First-principles data

InGaAl2N4 (space group R-3m), +1% biaxial strain in the (0001) plane by hybrid DFT (HSE06) → calculated smallest direct gap 3.626 eV
ZnO (space group R3m) by HSEsol → calculated smallest direct gap 2.403 eV [measured: ZnO (P63mc): band gap 3.37 eV (powder, 10 K, photoluminescence)]
In5P4Sb (space group Cm), +3% uniaxial strain along [100] by hybrid DFT (HSE06) → calculated smallest direct gap 0.540 eV, energy relative to the unstrained structure 7.546 meV atom⁻¹, tension-positive uniaxial stress 2.949 GPa
orthorhombic HfPb2GeO8 (space group Cmm2), with the lattice vectors of HfSn2GeO8 by TPSSh → calculated smallest direct gap 1.977 eV